We ran DFT-PBEsol on Sr5SSe4 (I4/mmm) (at 1 GPa) and found that its softest optical mode frequency at q = 0 (negative if unstable) is 42.33 cm⁻¹.
When Al5NAsP2Sb (Cm) is calculated with DFT (r2SCAN), the As–neighbour distance averaged over the 4 closest atoms is 2.423 Å and the P–neighbour distance averaged over the 4 closest atoms is 2.380 Å.
When Fe8Co3Ni (C2/m) is calculated with DFT-PBEsol, the electronic density of states near the Fermi level (within about 0.4 eV) is 0.850 states/eV per atom, the spin polarization near the Fermi level is -43.24 %, the Hill shear modulus is 90.62 GPa, the E_Hill is 238.1 GPa, the frequency of the highest optical mode at Γ in the computed cell is 322.1 cm⁻¹ and the maximum atom-resolved spin moment is 2.615 μB.
When Ni2Ta4S7O5 (Amm2) is calculated with r2SCAN+rVV10, the net magnetic moment μ is 0.06 μB/atom.
When Cr4AlInB4 (C2/m) is calculated with SevenNet-l3i5 (machine-learned potential), the formation energy is -0.36 eV per atom.
When NbRu2Mo3 (Amm2) is calculated with DFT (LDA), the electronic density of states near the Fermi level (within about 0.2 eV) is 0.840 states/eV per atom.
When Ga3AlN4 (Pm) is calculated with hybrid DFT (HSE06), the calculated energy band gap is 3.73 eV. Experiment gives Al0.25Ga0.75N (alloy, amorphous) an optical gap of 4.1 eV (film, from transmission cutoff near 300 nm, UV-visible transmission).
When TiAlGe (P-62m) is calculated with hybrid DFT (HSE06), the electronic density of states near the Fermi level (within about 0.2 eV) is 0.274 states/eV per atom, the spin polarization near the Fermi level is -0.72 % and the maximum atom-resolved spin moment is 0.487 μB.
We ran DFT (r2SCAN) on ScNi2P2 (P-3m1) and found that its electronic density of states near the Fermi level (within about 0.2 eV) is 0.788 states/eV per atom, its ħω_p (directional average) is 4.557 eV, its basal-plane Drude plasma energy ħω_p is 4.652 eV, its Drude plasma energy ħω_p along the c axis is 4.362 eV, its ρ × λ (directional average) is 10.82 10⁻¹⁶ Ω m² and its product of resistivity and electron mean free path in the ab plane is 10.43 10⁻¹⁶ Ω m².
When SrNiCuZn (R3m) is calculated with PET-OMat-S (machine-learned potential), the softest optical mode frequency at q = 0 (negative if unstable) is 67.60 cm⁻¹.
When Ti2W (I4/mmm) (+1.5% biaxial strain in the (001) plane) is calculated with SevenNet-0 (machine-learned potential), the softest optical mode frequency at q = 0 (negative if unstable) is 102.8 cm⁻¹.
We ran DFT (r2SCAN) on SrMgPO4F (C2/c) (on the lattice of CaMgPO4F) and found that its avg. NN distance rNN is 1.713 Å and its average Sr-site bond length (7 nearest neighbors) is 2.495 Å.
We ran DFT (r2SCAN) on RbLiCaTe2 (I-4m2) and found that its me* is 0.59 m₀.
We ran DFT-PBEsol on tetragonal SiS2 (I-42d) (+1% uniaxial strain along [100]) (remark: without LO-TO splitting) and found that its maximum zone-center phonon frequency (no LO-TO splitting) is 542 cm⁻¹. When unstrained SiS2 (bulk chain structure of edge-sharing tetrahedra, Ibam) is measured, the highest zone-centre phonon is 630 cm⁻¹ (Raman).
When In3Al4P3As4 (R3m) is calculated with DFT-PBEsol, the softest optical mode frequency at q = 0 (negative if unstable) is 31.42 cm⁻¹.
When AlPS3Se (P1) is calculated with DFT-PBEsol, the atomic volume is 22.9 Å^3/atom.
We ran PET-MAD-S 1.6 (machine-learned potential) on YInH6 (R-3m) and found that its formation energy is 0.11 eV per atom.
We ran MACE-MPA-0 (machine-learned potential) on NbZrTa2N4 (Pmm2) and found that its formation energy is -1.25 eV per atom.
When RbCsCaH4 (I4mm) is calculated with rev-vdW-DF2, the atomic volume is 21.9 Å^3/atom.
When LaSi2 (P6/mmm) is calculated with DFT-PBEsol, the electrical resistivity at 300 K is 28.6 uOhm cm. When LaSi2 (tetragonal, ThSi2 type, I41/amd) is measured, the resistivity is 273 μΩ cm.
When LiAgB2O4 (I-4) is calculated with MACE-MPA-0 (machine-learned potential), the atomic volume is 8.9 Å^3/atom.
When Mg2Cd2STe3 (Pmm2) is calculated with DFT (r2SCAN), the calculated direct band gap is 1.633 eV.
When Ca3YLu2Rh6 (Cmmm) is calculated with DFT-PBEsol (remark: without LO-TO splitting), the maximum zone-center phonon frequency (no LO-TO splitting) is 243 cm⁻¹.
When hcp Au (P6_3/mmc) is calculated with WC, the electronic density of states near the Fermi level (within about 0.2 eV) is 0.302 states/eV per atom.
We ran HSE06+D3(BJ) on HfZrPtS6 (P3m1) (+2.25% biaxial strain in the (0001) plane) and found that its softest optical mode frequency at q = 0 (negative if unstable) is 29.06 cm⁻¹.
When TiAl (P2_1/m) is calculated with DFT (r2SCAN) (remark: doubtful), the average Fermi velocity is 2.365 10⁵ m/s.
We ran DFT (r2SCAN) on HfAu4 (I4/m) and found that its a-axis length is 6.654 Å, its lattice parameter c is 4.025 Å, its ρ_calc is 18.01 g/cm^3, its avg. NN distance rNN is 2.855 Å, its minimum distance from Hf to its nearest neighbors is 2.897 Å and its longest center-to-vertex distance in the Hf coordination polyhedron is 2.957 Å.
When CaAg2Ga3 (P6/mmm) (on the lattice of CaPd2Ga3) is calculated with hybrid DFT (HSE06), the calculated energy band gap is 0.00 eV.
We ran hybrid DFT (HSE06) on HfPtGa (P63/mmc) and found that its bulk modulus is 160 GPa.
We ran DFT-PBEsol on Cu5In (R32) and found that its formation energy is 0.03 eV per atom.
When NaSr2LaSe4 (P2/m) (-0.5% biaxial strain in the (001) plane) is calculated with DFT (r2SCAN), the longest center-to-vertex distance in the Se coordination polyhedron is 3.148 Å and the strain component in the direction normal to (001) is 0.391 %.
When Cd2HgZnS4 (P-4m2) is calculated with DFT (LDA), the mh* (harmonic average over directions) is 0.197 m₀, the Hill shear modulus is 20.68 GPa, the E_Hill is 56.62 GPa, the c11 is 105.1 GPa and the c12 is 44.35 GPa.